CuGaCOCl4 (P-1): calculated and measured properties

Volume
- calculated, r2SCAN+D4: 23.24 Å³/atom
- calculated, r2SCAN+rVV10: 22.73 Å³/atom
- lab: 24.42 Å³/atom (288 K, diffraction)